When corundum-type Mn2O3 [R-3c] is calculated with r²SCAN, the density of states within about 0.2 eV of the Fermi level is 0.345 states/eV per atom, the spin polarisation near the Fermi level is 100 % and the largest spin moment on one atom is 3.648 μB. Experiment gives Mn2O3 (Pbca) an ordered moment of 3.3 μB (for Mn, 2 K, neutron powder diffraction).
When Sr2CuAl [R3m] is calculated with MACE-MPA-0 (machine-learned potential), the volume is 34.1 Å³/atom.
We ran r²SCAN+rVV10 on rhombohedral Ti$_{3}$Te$_{4}$ [#166] (remark: without LO-TO splitting) and found that its top optical phonon is 245 cm-1.
When monoclinic Au$_{2}$CdSiSe$_{2}$Te$_{2}$ [#5] is calculated with SevenNet-0+D3(BJ) (machine-learned potential), the volume is 25.9 Å³/atom.
When orthorhombic TiVW$_{2}$N$_{4}$ [#38] is calculated with r²SCAN+SOC, the volume is 9.6 Å³/atom.
When Ca6Mg2Cu3Ag [I4mm] is calculated with PET-OMat-S (machine-learned potential), the transverse speed of sound in a polycrystal is 2.180 km/s and the elastic Debye temperature is 244.7 K.
When tetragonal CsAgPo [#129] is calculated with PBEsol, the volume is 36.4 Å³/atom.
When triclinic CdZnSi$_{2}$SbP$_{3}$ [#1] (at 2 GPa) is calculated with MACE-MPA-0 (machine-learned potential) (remark: without LO-TO splitting), the top optical phonon is 435 cm-1.
When rhombohedral Hf$_{2}$V$_{3}$Cu [#166] (on the lattice of Hf2V3Pt) is calculated with HSE06, the theoretical band gap is 0.00 eV.
We ran PBEsol on monoclinic GaAlB$_{2}$AsP$_{3}$ [#6] and found that its bulk modulus is 105 GPa.
We ran PBEsol on orthorhombic InAl$_{2}$As$_{3}$ [#31] and found that its mean electron mass is 0.07 m_e.
When B2 cobalt aluminide (+1% biaxial strain in the (111) plane) is calculated with HSE06 (remark: without LO-TO splitting), the top optical phonon is 346 cm-1.
We ran HSEsol+SOC on hexagonal BaHOBr [#186] and found that its volume is 22.9 Å³/atom.
We ran HISS on tetragonal Zr$_{5}$Li [#123] and found that its density of states within about 0.2 eV of the Fermi level is 0.860 states/eV per atom.
When rhombohedral AlB$_{6}$N$_{4}$P$_{3}$ [#160] is calculated with MACE-MPA-0 (machine-learned potential), the volume is 8.9 Å³/atom.
We ran rVV10 on monoclinic AsCl2F [Cm] and found that its lattice constant a is 6.028 Å, its lattice constant b is 10.60 Å, its lattice constant c is 4.195 Å, its density is 2.759 g/cm³, its mean distance to the nearest neighbour is 2.033 Å and its β of the conventional cell is 132.3 °.
When tetragonal ordered Mg$_{0.5}$Zn$_{0.5}$Te [#122] (+0.5% biaxial strain in the (110) plane) is calculated with HSEsol+SOC (remark: without LO-TO splitting), the top optical phonon is 262 cm-1.
We ran r²SCAN+SOC on Nb2W5 [R-3m] and found that its density of states within about 0.2 eV of the Fermi level is 0.378 states/eV per atom.
When tetragonal Ti$_{2}$SiGeO$_{8}$ [#119] is calculated with r²SCAN+D3(BJ)-ATM (remark: doubtful), the hole mass (harmonic mean over directions) is 1.921 m_e.
When TlPbGaH6 [P3m1] is calculated with PBEsol, the mean electron mass is 0.41 m_e.
We ran PBEsol on tetragonal CsBaBr$_{3}$ [#140] (remark: doubtful) and found that its hole mass (harmonic mean over directions) is 1.675 m_e.
We ran HSE06 on PtAuIn [Imma] (remark: without LO-TO splitting) and found that its top optical phonon is 196 cm-1.
We ran LDA (VWN) on TiTaNb [I4mm] and found that its density of states within about 0.2 eV of the Fermi level is 1.797 states/eV per atom and its mean Fermi velocity is 3.228 10⁵ m/s.
We ran r²SCAN-L on rhombohedral ordered Rb$_{0.8}$Li$_{0.2}$H [#166] and found that its hole mass (harmonic mean over directions) is 1.465 m_e.